Compound  Symmetry  System  Method  Remark  Result  lab value
fct CoPt  -  -  GGA-PBE  -  mean density of states in a window of roughly ±0.2 eV centred on EF 1.138 states/eV per atom; mean Fermi velocity ⟨vF⟩ 3.794 10⁵ m/s; spin polarisation in the vicinity of the Fermi level -64.50 %; max. atomic spin moment ms 1.905 Bohr magnetons; energy per atom referenced to the CsCl-type structure -176.5 meV atom⁻¹  ordered moment 1.7 μB (for Co, on a powder)
Ag₃Cu₃Sn₂  Pmm2  biaxially strained by +0.75% in the (001) plane  PW91  -  calculated bandgap energy 0.00 eV  -
BAlP₂  P3m1  -  GGA-PBE  doubtful  direction-averaged optical dielectric constant 9.801  -
Hf₂ZrSSe₅  P3m1  biaxially strained by -0.8% in the (0001) plane  PBE+D3(BJ)  -  lowest optical phonon frequency at Γ (imaginary shown as negative) 20.56 cm^-1  -
B1 ZrN  -  biaxially strained by +3% in the (001) plane  LDA  without LO-TO splitting  highest optical phonon frequency at Γ 535 cm^-1  -
Hf2SnGeO8  Immm  +1.2% uniaxial strain along [100]  GGA-PBEsol  -  unit-cell parameter a 6.317 Å; b 6.620 Å; cell length c 6.683 Å; crystal density 8.037 g/cm^3; mean nearest-neighbour distance 1.976 Å; min. Hf–1NN distance 2.047 Å  -
TaCoNi₂Al₂  Amm2  -  AM05  -  mean density of states in a window of roughly ±0.2 eV centred on EF 0.570 states/eV per atom  -
TiPdAgIn  F4̄3m  -  SCAN  -  calculated bandgap energy 0.00 eV  -
Ta₂S₅  Pbam  -  LDA  -  effective mass of electrons 0.43 m₀  -
Ta6CN2  C2/m  -  GGA-PBEsol  -  average volume per atom 13.3 Å³/atom  -
Ge-III  -  -  AM05  -  calculated lowest direct band-gap energy E_dir 0.400 eV  -
TiN  Fm3̄m  using the ZrN cell parameters  GGA-PBE  -  c44 122.0 GPa; Poisson's ratio (Voigt–Reuss–Hill average) 0.142; speed of sound (longitudinal, polycrystalline) 6.537 km s⁻¹; transverse elastic wave velocity in the polycrystal 4.223 km s⁻¹; elastic Debye temperature θD 599.8 K  unstrained TiN (B1, Fm-3m): Debye temperature 636 K (calorimetric, computed per mole of metal atoms, not per mole of all atoms, low-temperature specific heat); unstrained TiN (cubic, Fm-3m): Poisson's ratio 0.19
SnPtS₄  P2/m  biaxially strained by -2.25% in the (001) plane, cell otherwise fixed  HSE06@PBE  -  calculated bandgap energy 1.11 eV  -
CsBe₂BO₃F₂  R32  under an applied pressure of 5 GPa  PET-OMat-S (machine-learned potential)  -  average volume per atom 12.6 Å³/atom  CsBe2BO3F2 (R32) at ambient pressure: volume 13.58 Å³/atom (293 K, diffraction)
MnZn₄  Im3̄m  uniaxial ε_[001] = +2%, ε⊥ = 0  GGA-PBE  not the ground state  magnetic moment 0.00 μB per atom  -
SnGe₂N₄  P2₁/m  biaxially strained by -1.5% in the (100) plane  GGA-PBEsol  -  average volume per atom 13.5 Å³/atom  -